Calculated properties

compound	symmetry	system	method	result	lab value
Ta2O5 (tantalum pentoxide)	Cmmm, no. 65	(010) surface plane, 13.0 Å thick	SCAN	calculated band gap 1.3 eV	bulk Ta2O5 (Amm2): band gap = 4.0 eV (powder, diffuse reflectance)
ordered W0.5Mo0.5Te2	Pmn21, no. 31	freestanding sheet, thickness of 3 layers	optB88-vdW	density of states within about 0.2 eV of the Fermi level 0.249 states/eV per atom	-
CK	Immm, no. 71	(100) surface plane, 11.7 Å thick	HSE03	calculated band gap 3.6 eV	-
ordered PbS0.5Se0.5	R-3m, no. 166	(11-20) surface plane, 4.3 Å thick	PBE	mean distance to the nearest neighbour 2.762 Å; distance between the film's outermost nuclei 1.947 Å; shortest distance between two atoms 2.730 Å	-